WMo<sub>2</sub>C<sub>3</sub> (space group P-6m2) (+1% uniaxial strain along [1-100]) was studied in r²SCAN, where its volume equals 10.5 Å3/atom.

Li<sub>3</sub>W<sub>4</sub>O<sub>12</sub> (space group Im-3m) was studied in r²SCAN, where its volume equals 11.9 Å3/atom.

GaAlAs<sub>2</sub> (space group Pmc2<sub>1</sub>) was studied in LDA, where its volume equals 22.3 Å3/atom.

Within PBE, SnGeC14 (space group Imm2) is found to have a volume of 7.9 Å3/atom.

Within PBEsol, Co<sub>2</sub>Pd (space group P-6m2) is found to have a volume of 12.0 Å3/atom.

Within PBE+D3, AlPS<sub>2</sub>Te<sub>2</sub> (space group C2) (-1.5% biaxial strain in the (001) plane) is found to have a volume of 29.9 Å3/atom.

Within PBEsol, Mg<sub>3</sub>Cu<sub>2</sub>O<sub>4</sub>Cl<sub>2</sub> (space group I4/mmm) (at 6 GPa) is found to have a volume of 11.6 Å3/atom.

Within r²SCAN, Ga<sub>2</sub>CS (space group P3m1) (+3% biaxial strain in the (0001) plane) is found to have a volume of 16.9 Å3/atom.

Within MACE-MPA-0 (machine-learned potential), KBiHf<sub>2</sub>Se<sub>6</sub> (space group P4/mmm) is found to have a volume of 28.1 Å3/atom.

Within PBE, InAlO<sub>3</sub> (space group P6<sub>3</sub>/mmc) is found to have a volume of 11.3 Å3/atom.

Within LDA, cinnabar-type HgO (+0.75% biaxial strain in the (0001) plane) is found to have a volume of 15.5 Å3/atom. As measured, unstrained HgO (Imm2) has a volume of 16.13 Å³/atom (diffraction).

Within PBE, Cr<sub>3</sub>Zn<sub>9</sub>Tl (space group Fmm2) is found to have a volume of 15.6 Å3/atom.

Ag<sub>2</sub>ZnFeF<sub>7</sub> (space group Ima2) was studied in PBE+U, where its volume equals 14.2 Å3/atom.

NaGdGa6 (space group P4/mmm) was studied in PBE, where its volume equals 19.8 Å3/atom.

Within PBE, Ge2BiSb3Te8 (space group R3m) is found to have a volume of 31.1 Å3/atom.

LaAgO<sub>3</sub> (space group Pm-3m) was studied in revPBE, where its volume equals 14.2 Å3/atom.